Crystal & Space group & experiment & Method & Remark & ΔH_f [eV per atom] \\
\hline
lanthanum cobalt oxide & R-3c & formation enthalpy = -1232 kJ/mol (powder, 298.15 K, acid solution calorimetry) & vdW-DF & - & -2.43 \\
Sc2MoB6 & P6/mmm & - & LDA & - & -0.89 \\
I4KRb2Tl & P2/m & - & N12 & - & -1.23 \\
Ir2TaZr5 & P-4m2 & - & r2SCAN & - & -0.46 \\
CoNiCuAl2 & P3m1 & - & rSCAN & doubtful: it includes the strain energy of another functional's geometry & -0.23 \\
GeMoO2 & R-3m & - & PBEsol & - & -1.32 \\
CuNiPb2 & P-3m1 & - & PET-OMat-S (machine-learned potential) & - & 0.12 \\
CdNaSb & P63/mmc & - & PBEsol & - & -0.25 \\
AsSeY2 & Pmmn & - & LDA & - & -1.84 \\
Al2B2GaN5 & R3m & - & LDA & doubtful: it includes the strain energy of another functional's geometry & -1.19 \\
AlNSc2 & P63/mmc & - & PBEsol & - & -1.21 \\
Ga7N2P5 & R3m & - & PBEsol & - & -0.27 \\
AgNa2Sb & Cmcm & - & PBEsol & - & -0.33 \\
KNaMg2Bi2 & P4mm & - & AM05 & - & -0.40 \\
Al2CuIr & Cmme & - & r2SCAN & - & -0.72 \\
antifluorite dipotassium sulfide & - & formation enthalpy = -380.6 kJ/mol (powder, 298.15 K, National Bureau of Standards selected value from evaluated thermochemical measurements) & PET-OMAD-S (machine-learned potential) & - & -1.09 \\